{"compound": "Co6TiGe6", "space_group": "P6/mmm", "method": "DFT (r2SCAN)", "mean atomic volume [Å3/atom]": 12.6}
{"compound": "B20 RuGe", "space_group": "P2_13", "method": "hybrid DFT (HSE06)", "theoretical bandgap energy [eV]": 0.61, "lab value": "band gap 0.15 eV (B20 cubic, ceramic, electrical resistivity)"}
{"compound": "chalcopyrite InAgTe2", "method": "HSE06 with spin-orbit coupling", "Eg (HSE06+SOC) [eV]": 0.78, "energy separation between the VBM and the split-off band in HSE06 [eV]": 0.790, "VB-edge spin splitting Δv from HSE06 [meV]": 3, "HSE06 Rashba coefficient αR at the VBM [eV Å]": 0.22, "single-axis spin fraction at the valence band edge in HSE06 [%]": 50, "overall single-axis fraction of the VBM spin texture (HSE06) [%]": 50, "lab value": "band gap 0.96 eV (chalcopyrite)"}
{"compound": "CsCoFeO4", "space_group": "I-4", "method": "r2SCAN+U", "theoretical smallest valence-to-conduction band separation at the same k-point [eV]": 1.82}
{"compound": "BiBa2TlTe4", "space_group": "C2/m", "method": "DFT (r2SCAN)", "mean atomic volume [Å3/atom]": 39.8}
{"compound": "PtIrNaP2", "space_group": "P3_121", "method": "DFT (PBE)", "volumetric mass density [g cm⁻³]": 8.45, "energy relative to the most stable decomposition products [meV atom⁻¹]": 28, "cohesive energy (E_coh) [eV per atom]": 4.73, "total DOS at the Fermi energy [per eV per atom]": 0.06}
{"compound": "Co3Cs4O8", "space_group": "P-4", "method": "r2SCAN+U", "E_f [eV per atom]": -1.18}
{"compound": "BeThF6", "space_group": "I-4", "method": "PBE0", "E_f [eV per atom]": -3.96}
{"compound": "ReTiLaNaO6", "space_group": "P2_1", "method": "hybrid DFT (HSE06)", "theoretical bandgap energy [eV]": 1.70}
{"compound": "TlTeOF5", "space_group": "Cm", "method": "hybrid DFT (HSE06)", "theoretical bandgap energy [eV]": 4.06}
{"compound": "Ir3TmB", "space_group": "Pm-3m", "method": "DFT (PBE)", "E_f [eV per atom]": -0.68}
{"compound": "Be2KF5", "space_group": "P31m", "method": "DFT (r2SCAN)", "volumetric mass density [g cm⁻³]": 2.56, "energy relative to the most stable decomposition products [meV atom⁻¹]": 21, "cohesive energy (E_coh) [eV per atom]": 5.01}
{"compound": "C7N2S2F5", "space_group": "C2/c", "method": "r2SCAN+D4", "E_f [eV per atom]": -0.44}
{"compound": "PtRhTa", "space_group": "Pnma", "method": "DFT (r2SCAN)", "mean atomic volume [Å3/atom]": 15.5}
{"compound": "Mn3Rb2S4", "space_group": "Fmmm", "method": "hybrid DFT (HSE06)", "theoretical smallest valence-to-conduction band separation at the same k-point [eV]": 0.86}
{"compound": "In3Na3Te2Se4", "space_group": "R3m", "method": "DFT (PBEsol)", "volumetric mass density [g cm⁻³]": 5.29, "total DOS at the Fermi energy [per eV per atom]": 0.05}